First-principles data

At the RPBE level, NbV2Si6 in No. 21 shows a N(E) within ~0.2 eV of EF of 0.510 states/eV per atom.

According to rSCAN, 2H-SiC (+0.75% biaxial strain in the (0001) plane) has an E(ε) − E(0) of 2.236 meV atom⁻¹ and an average in-plane normal stress (+ tensile, − compressive) of 4.608 GPa.

According to PET-OMAD-S (machine-learned potential), MoN in No. 194 has a mean atomic volume of 10 Å³ per atom. Measurements on MoN (P63mc) find a volume of 10.01 Å³/atom (diffraction).

At the EAM (force field) level, Co2PtNi in No. 160 shows a GH of 57.62 GPa, a polycrystalline Young's modulus (Hill) of 156.5 GPa, an elastic tensor component C11 of 280.7 GPa, an elastic tensor component C12 of 148.6 GPa, an elastic tensor component C13 of 126.5 GPa and an elastic tensor component C33 of 291.1 GPa.

At the PBE level, Mg2ZnO3 in P-3m1 shows a hole eff. mass (directional harmonic avg.) of 1.083 m_e.

According to PBE, Fe20Pd3As6 in No. 225 has a formation enthalpy of 0.1 eV/atom.

At the PBEsol level, RbLiF2 in No. 15 (+2.4% uniaxial strain along [100]) shows a computed minimum direct band gap of 6.322 eV.

According to PBE+D3(BJ), TiPt2Se6 in No. 164 (-2.4% biaxial strain in the (0001) plane) has a mean atomic volume of 20 Å³ per atom.

At the PBEsol level, HfV3Se8 in P1 (on the lattice of HfZr3Se8) shows a computed energy band gap of 0.0 eV.

At the PBEsol level, WMoN2 in No. 156 (+2.25% uniaxial strain along [0001]) (remark: without LO-TO splitting) shows a highest-frequency Γ mode without LO–TO splitting of 703 cm^-1.

At the r2SCAN level, Ba5SrMn6O18 in No. 187 shows a computed band gap on the k-point mesh, which may exceed the true gap (0 if below 0.1 eV) of 2.17 eV.

At the PBE level, MgZnO2 in No. 166 (-1% biaxial strain in the (0001) plane) shows a mean atomic volume of 10 Å³ per atom.

At the PET-OMAD-S (machine-learned potential) level, WRe3B8 in Imm2 (+1.2% biaxial strain in the (001) plane) shows an E(ε) − E(0) of 6.364 meV atom⁻¹ and an average in-plane normal stress (+ tensile, − compressive) of 9.143 GPa.

According to PBE, MgZn3O4 in No. 38 (-3% uniaxial strain along [010], other dimensions held) has a ⟨dNN⟩ of 1.951 angstrom, a minimum first-shell coordination distance d_min of Zn of 1.951 angstrom and a d_max from Zn to its first coordination shell of 2.035 angstrom.

According to rev-vdW-DF2, W2Mo2SeTe7 in No. 156 (+2% biaxial strain in the (0001) plane) has a lattice constant a of 3.587 angstrom, a cell length c of 27.70 angstrom, a crystallographic density Dx of 8.240 g/cm^3, a ⟨dNN⟩ of 2.723 angstrom, a minimum first-shell coordination distance d_min of W of 2.600 angstrom and a d_max from W to its first coordination shell of 2.758 angstrom.

According to rev-vdW-DF2, Sn8C7Ge in P3m1 (-0.8% biaxial strain in the (0001) plane) has a lattice strain Δd/d0 of the (0001) planes of 0.669 %.